Computed values

Crystal, experiment, Theory, Cell volume per atom [A^3/atom]
oldhamite (calcium monosulfide), volume = 23.03 Å³/atom (diffraction), revPBE, 24.0